| formula | space group | functional | mean atomic volume [Å³/atom] | experiment |
|---|---|---|---|---|
| tetragonal ZrSiS | P4/nmm | optB86b-vdW | 17 | volume 16.95 Å³/atom (diffraction) |
| Be4B | P4/nmm | vdW-DF2 | 8 | volume 8.00 Å³/atom (diffraction) |
| NaCl-type TbN | - | BLYP | 16 | volume 15.01 Å³/atom (diffraction) |
| orthorhombic PrLuSe3 | Cmcm | DFT (PBE) | 27 | volume 25.67 Å³/atom (193 K, diffraction) |
| tetragonal BaCuTeF | P4/nmm | HSE06+D3 | 22 | - |
| C15 ScAl2 | Fd-3m | HSEsol | 18 | - |
| tetragonal TlS | I4/mcm | hybrid DFT (HSE06) | 27 | volume 25.76 Å³/atom (diffraction) |
| Heusler Rh2MnGe | Fm-3m | DFT (PBEsol) | 13 | - |
| rock-salt YbSe | - | r2SCAN+D4 | 24 | volume 26.09 Å³/atom (diffraction) |
| tetragonal La10OSe14 | I41/acd | HSE06+D3 | 25 | volume 26.70 Å³/atom (293 K, diffraction) |
| chalcopyrite AgAlS2 | - | OFR2 | 21 | volume 20.80 Å³/atom (diffraction) |
| Heusler Ni2TaAl | - | r2SCAN0 | 13 | - |
| orthorhombic K3Cu3Th2S7 | Cmcm | optB86b-vdW | 23 | K3Cu3Th2S7 (Pbcn): volume 23.32 Å³/atom (273 K, diffraction) |
| orthorhombic La3LuSe6 | Pnnm | r2SCAN+D3 | 27 | volume 26.68 Å³/atom (193 K, diffraction) |
| anti-NiAs-type CrH | - | PBE+U | 10 | - |
| beta-GaS | P63/mmc | optB86b-vdW | 22 | volume 21.57 Å³/atom (diffraction) |